InRhF6 (indium rhodium fluoride) [C2/m], 2D form, 1-layer slab / SCAN / ionization potential 7.72 eV
MgTe (magnesium telluride) [P42/mnm], (1 0 0) slab, 3.9 Å thick / HSEsol / ionization potential 6.28 eV
In6TeS2Se3, 2D form / r2SCAN (remark: doubtful) / ionization potential 6.05 eV
Mg2Sn2GeO8 [C2/m], (1 0 0) slab, 5.0 Å thick / HSE06 / ionization potential 8.17 eV
3R-WS2 [R3m], sheet, 2 layers / r2SCAN+D3(BJ) (remark: doubtful) / ionization potential 5.48 eV [observed: WS2 (R3m): ionisation energy 5.74 eV (film, 1 layer)]
InCdTiCl6 (indium cadmium titanium chloride) [P312], (11-20) slab, 6.6 Å thick / HSEsol / ionization potential 6.36 eV
CdZnSSe [Pmn21], (100) surface, 4.0 Å film / PBEsol / ionization potential 6.09 eV
fluorite-type RaF2, (3 1 1) slab, 9.5 Å thick / r2SCAN+SOC / ionization potential 6.10 eV
In3AsS3 [Cm], (0 1 0) slab, 8.1 Å thick / r2SCAN / ionization potential 6.15 eV
AsP [P3m1], 2D form, 2 monolayers / r2SCAN+D3(BJ) (remark: doubtful) / ionization potential 5.95 eV
Sr2SbBr [I41/amd], (1 0 1) slab, 5.8 Å thick / HSE12 / ionization potential 3.48 eV
ordered ZnS0.8Te0.2 [I-4], (1 0 0) slab, 4.3 Å thick / PBEsol / ionization potential 5.73 eV
Ba2InO3F [P4/nmm], (1 0 0) slab, 4.2 Å thick / r2SCAN / ionization potential 4.49 eV
ordered Mg0.5Cd0.25Zn0.25O [Cm], (0 1 0) slab, 6.7 Å thick / r2SCAN / ionization potential 5.84 eV
SrGaSiH [P3m1], (11-20) slab, 8.3 Å thick / LDA / ionization potential 4.09 eV
AgZnInSe3 (silver zinc indium selenide) [Cm], (0 1 0) slab, 4.1 Å thick / PBEsol / ionization potential 5.46 eV
CaPtH4 (calcium platinum hydride), (001) surface slab, thickness ≈ 10 Å, indices referred to the ordered cell / LDA / ionization potential 6.20 eV
KScS2 (potassium scandium sulfide) [R-3m], (11-20) slab, 9.5 Å thick / TASK / ionization potential 4.51 eV
SnZnS2 (tin zinc sulfide) [Cm], 2D form, 3 monolayers / r2SCAN+D3(BJ)-ATM+SOC (remark: doubtful) / ionization potential 6.10 eV
ordered ZnS0.2Se0.4Te0.4 [I-4m2], (1 0 0) slab, 8.2 Å thick / HSE06 / ionization potential 5.75 eV
TiGeN2O [Cc], (010) surface, 9.0 Å film / PBEsol / ionization potential 5.23 eV
ordered ZnS0.25Se0.5Te0.25 [R3m], (11-20) slab, 10.0 Å thick / r2SCAN+D3(BJ) / ionization potential 5.63 eV
YAlO3 (yttrium aluminum oxide), (010) surface slab, ~11 Å thick, indexed on the ordered crystal's axes, outermost O replaced by S / PBEsol / ionization potential 6.34 eV
Ag2HfCl6 (silver hafnium chloride) [P-31m], 2D form, 3 monolayers / rVV10 / ionization potential 6.96 eV